Ga2SrAs2 (space group P2_1/c) | HSE06@PBE | calculated lowest direct bandgap 1.812 eV
In (space group Im-3m), +2% uniaxial strain along [111] | DFT-PBE | unit-cell edge length a 3.797 angstrom | crystal density 6.972 g/cm3 | mean NN distance 3.266 angstrom | min. In–1NN distance 3.266 angstrom | longest center-to-vertex distance in the In coordination polyhedron 3.352 angstrom | average strain perpendicular to the loading direction -0.919 %; vs lab value: unstrained In (phase not stated): density = 7.28 g/cm³ (4.2 K)
ZnPbMgS3 (space group Imm2) | DFT-PBE | longest center-to-vertex distance in the Mg coordination polyhedron 2.871 angstrom
V2Ti2HfN5 (space group R-3m), [0001] axis strained uniaxially by +1.6% | DFT-PBEsol | near-Fermi-level density of states (DOS, window half-width ≈ 0.2 eV) 0.494 states/eV per atom | energy difference ΔE with respect to the unstrained lattice 2.590 meV per atom | uniaxial stress σ (positive in tension) 5.766 GPa
SnO2 (space group P6_222) | HSE06@PBE | calculated lowest direct bandgap 3.608 eV; vs lab value: SnO2 (P42/mnm): band gap = 3.5 eV (approximate)
AgRbI2 (space group P-3m1), at 2 GPa | DFT-r2SCAN | lowest zone-centre optic mode frequency (negative when imaginary) 56.39 cm^-1
Sn6Cu5Au (space group P-3m1), ε_biax = +3% in the (10-10) plane, all other strains zero | DFT-PBEsol | near-Fermi-level density of states (DOS, window half-width ≈ 0.4 eV) 0.348 states/eV per atom | energy difference ΔE with respect to the unstrained lattice 19.13 meV per atom | average in-plane normal stress (+ tensile, − compressive) 5.251 GPa
Cd6SeSTe4 (space group C222) | HSE06@PBE | calculated electronic band gap 1.2 eV
NbBiS2Se2, two-dimensional structure | DFT-PBEsol | unit-cell edge length a 3.676 angstrom | length of lattice vector b 6.884 angstrom | mean NN distance 2.516 angstrom | distance between the outermost atomic planes 3.137 angstrom | min. Se–1NN distance 2.676 angstrom | longest center-to-vertex distance in the Se coordination polyhedron 2.821 angstrom
Na3AsSe4 (space group I-43m) | DFT-PBEsol | direction-averaged hole mass mh (harmonic mean) 0.726 mₑ | VRH shear modulus G 7.12 GPa | isotropic Young's modulus in the Voigt–Reuss–Hill (VRH) scheme 19.35 GPa | elastic constant C11 38.54 GPa | elastic constant C12 15.20 GPa
ordered FeS0.75Te0.25 (space group P4mm), +3% isotropic strain within the (001) plane | PBE+D3(BJ) (remark: doubtful) | cell volume per atom 17 Å³ per atom
BiSbSe2 (space group P3m1), lattice parameters set to BiSbTe2 values | DFT (LDA) | near-Fermi-level density of states (DOS, window half-width ≈ 0.4 eV) 0.179 states/eV per atom
Ga2In2Se3Te (space group R3m) | PBE+D3(BJ) | unit-cell edge length a 3.970 angstrom | c 49.24 angstrom | crystal density 5.437 g/cm3 | mean NN distance 2.604 angstrom
GaCs4PCl12 (space group R-3m) | DFT-PBE | calculated lowest direct bandgap 0.724 eV
NiIr2Si6 (space group I4/mmm) | optB88-vdW | calculated electronic band gap 0.0 eV
ordered Ga0.4Al0.6 (space group C2/m) | revPBE | near-Fermi-level density of states (DOS, window half-width ≈ 0.2 eV) 0.401 states/eV per atom
InCu4Fe3 (space group Pmmm) | MACE-MPA-0 (machine-learned potential) (remark: without LO-TO splitting) | highest Γ-point phonon frequency 230 cm^-1
PtKCsF6 (space group F-43m), [111] axis strained uniaxially by +3% | DFT-PBEsol | unit-cell edge length a 8.745 angstrom | crystal density 4.783 g/cm3 | mean NN distance 2.183 angstrom | min. F–1NN distance 1.951 angstrom | longest center-to-vertex distance in the F coordination polyhedron 1.952 angstrom | average strain perpendicular to the loading direction -0.833 %
AuTe2I (space group Pmma), ε_biax = -3% in the (001) plane, all other strains zero | SevenNet-l3i5 (machine-learned potential) | energy difference ΔE with respect to the unstrained lattice 11.27 meV per atom | average in-plane normal stress (+ tensile, − compressive) -1.986 GPa
Hf5CN4 (space group I4/m) | DFT-PBEsol (remark: doubtful: it includes the strain energy of another functional's geometry) | formation energy -1.8 eV/atom
In2CuSe3Br (space group P1), [100] axis strained uniaxially by +1% | MACE-MPA-0 (machine-learned potential) | energy difference ΔE with respect to the unstrained lattice 0.146 meV per atom | uniaxial stress σ (positive in tension) 0.164 GPa
columbite TiO2, [001] axis strained uniaxially by -0.5% | DFT-PBEsol | cell volume per atom 10 Å³ per atom; vs lab value: unstrained TiO2 (P42/mnm): volume = 10.39 Å³/atom (300 K, diffraction)
ordered Sn0.6Ge0.4 (space group P4/mbm), uniaxial strain ∥ [110]: +1%, transverse dimensions constant | DFT-PBE | near-Fermi-level density of states (DOS, window half-width ≈ 0.2 eV) 0.497 states/eV per atom
BaTiO3 (space group Amm2), -1% biaxial strain in the (100) plane | DFT-PBEsol | unit-cell edge length a 3.987 angstrom | length of lattice vector b 5.627 angstrom | c 5.650 angstrom | crystal density 6.109 g/cm3 | mean NN distance 2.079 angstrom | min. O–1NN distance 1.879 angstrom; vs lab value: BaTiO3 (Amm2): a = 3.984, b = 5.674, c = 5.692 Å (diffraction, on the paper's own axes); unstrained BaTiO3 (P4mm): density = 6.017 g/cm³ (theoretical (fully dense) density)
VN (space group P6_3/mmc), at 9 GPa | BLYP | cell volume per atom 9 Å³ per atom; vs lab value: VN (Fm-3m) at ambient pressure: volume = 8.79 Å³/atom (diffraction)
LiSbNF (space group R3m) | PBE+D3(BJ) | lowest zone-centre optic mode frequency (negative when imaginary) 45.48 cm^-1
sulvanite-type TaCu3Se4 (space group P-43m), uniaxial strain ∥ [111]: +2.4%, transverse dimensions constant | r2SCAN+D3(BJ) | effective mass of electrons 1.05 mₑ
Ni (space group Fm-3m), at 3 GPa | DFT-PBE | cell volume per atom 11 Å³ per atom; vs lab value: Ni (Fm-3m) at ambient pressure: volume = 10.94 Å³/atom (diffraction)
Ba2H3NO6 (space group P-62m), [0001] axis strained uniaxially by +2% | DFT-r2SCAN | cell volume per atom 13 Å³ per atom; vs lab value: unstrained Ba2H3NO6 (P-62m): volume = 13.09 Å³/atom (150 K, diffraction)
cubic SrTiO3 (space group Pm-3m), at 10 GPa | GW (G₀W₀@PBE) | calculated lowest direct bandgap 3.777 eV; vs lab value: SrTiO3 (cubic perovskite, Pm-3m) at ambient pressure: smallest direct gap = 3.75 eV
Ta2O5 (space group Cmmm) | MACE-MPA-0 (machine-learned potential) | ΔE relative to Pbam -75.55 meV per atom
WTi2HfO8 (space group Imm2) | DFT-r2SCAN | cell volume per atom 11 Å³ per atom